Computed values

| Compound | Symmetry | Case | expt. | Functional | Remark | Result |
|---|---|---|---|---|---|---|
| KNbO3 | Amm2 | +3.38% shear strain between [001] and [100] | unstrained KNbO3 (Amm2): electronic permittivity = 4.5 (single crystal, at 1060 nm, square of refractive index at 1.06 um), refractive index = 2.3 | DFT-PBEsol | - | lowest ω_opt(Γ) (< 0 if imaginary) 147.7 1/cm; mean electronic dielectric constant ε∞ 5.479; direction-averaged n(0) 2.341 |
| tetragonal Pb₂SrHf₂O₇ | I4/mmm | - | - | HLE16 | - | electron effective mass 0.78 m₀ |
| CaZnOS | P63mc | +0.75% uniaxial strain along [11-20] | - | MACE-MPA-0 (machine-learned potential) | - | cell volume per atom 17.7 Å3/atom |
| In5PAs2Sb2 | R3m | - | - | rev-vdW-DF2 | - | electronic DOS in a window of about ±0.2 eV centered on the Fermi energy 0.046 states/eV per atom |
| Co2FeAl | Fm-3m | -2% biaxial strain in the (001) plane | unstrained Co2FeAl (Fm-3m): saturation moment per atom = 1.32 μB (low temperature compared to Tc, SQUID magnetometry) | DFT (r2SCAN) | - | magnetization M 1.25 μB/atom |
| tetragonal RuGa₂ | I4/mmm | - | - | DFT-PBEsol | without LO-TO splitting | top zone-centre optical mode 254 1/cm |
| ScAgSe2 | R3m | +1.5% uniaxial strain along [0001] | - | DFT-PBEsol | doubtful | total (electronic + ionic) dielectric constant 19.9 |
| MnP-type NiSi | Pnma | -2% uniaxial strain along [100] | unstrained NiSi (Pnma): band gap = 0 eV (a metal, no gap) | hybrid DFT (HSE06) | - | calculated band gap Eg 0.00 eV |
| hexagonal RbAcSe₂ | P6₃/mmc | - | - | DFT-PBEsol | - | E_form -1.77 eV per atom |
| tetragonal MgZnBe₂Se₄ | I4̄ | - | - | DFT (r2SCAN) | - | mean electronic dielectric constant ε∞ 5.458; direction-averaged n(0) 2.336; birefringence Δn (ne − no) -0.031 |
| WMoRu2 | P4/mmm | - | - | DFT-PBEsol | - | cell volume per atom 14.5 Å3/atom |
| Sr | Im-3m | - | Sr (Fm-3m): volume = 56.32 Å³/atom (diffraction) | BLYP | doubtful: the pseudopotential, basis or grid may have caused an error | cell volume per atom 52.6 Å3/atom |
| tetragonal BaCuSn₃ | I4mm | (100) in-plane biaxial strain of +0.5% | - | BEEF-vdW | - | electronic DOS in a window of about ±0.2 eV centered on the Fermi energy 0.305 states/eV per atom; strain energy per atom 0.174 meV/atom; mean in-plane stress (negative in compression) 0.263 GPa |
| cubic TiW | Fd3̄m | at the lattice parameters of VW | - | DFT-PBEsol | - | electronic DOS in a window of about ±0.2 eV centered on the Fermi energy 1.367 states/eV per atom; mean Fermi velocity ⟨vF⟩ 4.572 10⁵ m/s |
| monoclinic CuInZrSe₃ | P2₁/m | - | - | PET-OMat-S (machine-learned potential) | - | lowest ω_opt(Γ) (< 0 if imaginary) 31.79 1/cm |
| hexagonal vanadium monosulfide | P6̄m2 | - | - | DFT-PBEsol | - | electronic DOS in a window of about ±0.2 eV centered on the Fermi energy 0.720 states/eV per atom; mean Fermi velocity ⟨vF⟩ 3.614 10⁵ m/s; Hill shear modulus 132.5 GPa; Hill-averaged Young's modulus 321.6 GPa; C11 323.5 GPa; C12 96.71 GPa |